{"formula": "Ni2W(CN)8", "sg": "I4/mcm, No. 140", "xc": "r²SCAN", "average volume per atom [A^3/atom]": 19.6}
{"formula": "Sn13Te10S3", "sg": "R3, No. 146", "xc": "r²SCAN+rVV10", "average volume per atom [A^3/atom]": 30.5}
{"formula": "Nd3AlSe6", "sg": "Cmc21, No. 36", "xc": "HSEsol", "average volume per atom [A^3/atom]": 27.2}
{"formula": "Rb2Au5In8", "sg": "P-3m1, No. 164", "xc": "r²SCAN", "average volume per atom [A^3/atom]": 28.3}
{"formula": "Be5Sb2SiTe4", "sg": "P-4m2, No. 115", "xc": "r²SCAN+rVV10", "average volume per atom [A^3/atom]": 23.1}
{"formula": "ZnGaSbTe", "sg": "R3m, No. 160", "xc": "r²SCAN+rVV10", "average volume per atom [A^3/atom]": 28.3}
{"formula": "Tl3ScSi2Te6", "sg": "P-31c", "xc": "r²SCAN+rVV10", "average volume per atom [A^3/atom]": 33.8}
{"formula": "Si2BP", "sg": "I-42d, No. 122", "xc": "r²SCAN", "average volume per atom [A^3/atom]": 15.2}
{"formula": "WMo3O6", "sg": "P1, No. 1", "xc": "r²SCAN+U", "average volume per atom [A^3/atom]": 12.0}
{"formula": "Hg6CdAs4Br6", "sg": "Pa-3, No. 205", "xc": "r²SCAN+rVV10", "average volume per atom [A^3/atom]": 28.1}
{"formula": "Na2Pd3B", "sg": "P6/mmm, No. 191", "xc": "DFT-LDA", "average volume per atom [A^3/atom]": 16.5}
{"formula": "beta-TaON", "sg": "P21/c, No. 14", "measured": "volume 10.76 Å³/atom (diffraction)", "xc": "r²SCAN", "average volume per atom [A^3/atom]": 10.7}
{"formula": "Ni2SbTe2", "sg": "P63/mmc, No. 194", "measured": "volume 20.75 Å³/atom (diffraction)", "xc": "r²SCAN+rVV10", "average volume per atom [A^3/atom]": 20.8}
{"formula": "SrMn(CO3)2", "sg": "R32", "xc": "r²SCAN+U", "average volume per atom [A^3/atom]": 12.2}
{"formula": "Be2SiS4", "sg": "Pmn21, No. 31", "xc": "r²SCAN", "average volume per atom [A^3/atom]": 17.3}
{"formula": "KHg2", "sg": "Imma, No. 74", "measured": "volume 30.55 Å³/atom (diffraction)", "xc": "GGA-PBEsol", "average volume per atom [A^3/atom]": 30.0}
{"formula": "Li2Ni3O5", "sg": "C2/m, No. 12", "xc": "r²SCAN+U", "average volume per atom [A^3/atom]": 8.4}
{"formula": "LiCa4Ni3H12", "sg": "Im-3m", "xc": "r²SCAN", "average volume per atom [A^3/atom]": 8.8}
{"formula": "DyWN3", "sg": "Pna21, No. 33", "xc": "r²SCAN", "average volume per atom [A^3/atom]": 12.0}
{"formula": "Hg(IO3)2", "sg": "P21/c, No. 14", "measured": "Hg(IO3)2 (P21): volume 15.78 Å³/atom (diffraction)", "xc": "r²SCAN+rVV10", "average volume per atom [A^3/atom]": 15.2}
{"formula": "V2MoSi", "sg": "P42/mmc, No. 131", "xc": "r²SCAN", "average volume per atom [A^3/atom]": 13.4}
{"formula": "Ag4Sn", "sg": "I4/m, No. 87", "xc": "r²SCAN+rVV10", "average volume per atom [A^3/atom]": 18.1}
{"formula": "1T-TiCl2", "xc": "r²SCAN+rVV10", "average volume per atom [A^3/atom]": 21.7}
{"formula": "KTlIn2TeSe3", "sg": "P4/mbm", "xc": "r²SCAN+rVV10", "average volume per atom [A^3/atom]": 29.2}